rutile ZnF2 (P42/mnm), +1.6% biaxial strain in the (001) plane / PBE / atomic volume: 12.5 A^3/atom; vs experiment: unstrained ZnF2 (P42/mnm): volume = 11.55 Å³/atom (diffraction)
wurtzite cadmium monosulfide / PBEsol (remark: doubtful) / average high-frequency dielectric constant: 6.522 / zero-frequency electronic refractive index (directional average): 2.554; vs experiment: electronic permittivity = 5.2, refractive index = 2.506 (greenockite, at 589 nm)
Se4SnV, 2D form, uniaxial strain of +2% parallel to the shortest primitive vector, no Poisson relaxation / PBE / net spin moment: 0.14 μB per atom
rutile hafnium(IV) oxide / RPBE (remark: doubtful: it includes the strain energy of another functional's geometry) / relative energy E_rel (reference: Pca21 structure): -32.47 meV atom⁻¹
Cu3Ni3In2Sb2 (Pmm2), -3.6% biaxial strain in the (001) plane, other dimensions held / PBEsol / E_strained − E_unstrained: 38.17 meV atom⁻¹ / ⟨σ_∥⟩ (tension positive): -11.46 GPa
rhombohedral trinickel carbide / WC / density of states N(E) averaged over approximately E_F ± 0.2 eV: 0.669 states/eV per atom
orthorhombic NbSi4Ti2V (Pmmm, no. 47), (001) in-plane biaxial strain of +3% / PET-MAD-S 1.6 (machine-learned potential) / atomic volume: 14.8 A^3/atom
orthorhombic GeSe2Sn (Pmc2_1, no. 26), (001) plane strained biaxially by +1%, remaining dimensions unchanged / HSE06@PBE / calculated lowest direct band-gap energy E_dir: 1.404 eV
SnTaTe4, 2D form, +1% in-plane biaxial strain / PET-OMAD-S (machine-learned potential) (remark: without LO-TO splitting) / ω_max(Γ): 179 1/cm
trigonal AlAs2In (P-3m1, no. 164), at a pressure of 3 GPa / rVV10 / cell parameter a: 3.952 Å / lattice parameter c: 14.61 Å / density: 4.901 g cm⁻³ / average nearest-neighbor distance: 2.583 Å / minimum distance from Al to its nearest neighbors: 2.406 Å / maximum distance from Al to its first-shell neighbors: 2.406 Å
tetragonal BST 50/50 (P4/mmm, no. 123), under +1.5% shear between [110] and [001] / PBEsol (remark: doubtful: the result may have an error that comes from the set-up or the analysis) / CBM effective mass: 0.56 m0
rhombohedral C2CaNiO6 (R-3, no. 148) / PBE+U / cell parameter a: 4.835 Å / lattice parameter c: 16.10 Å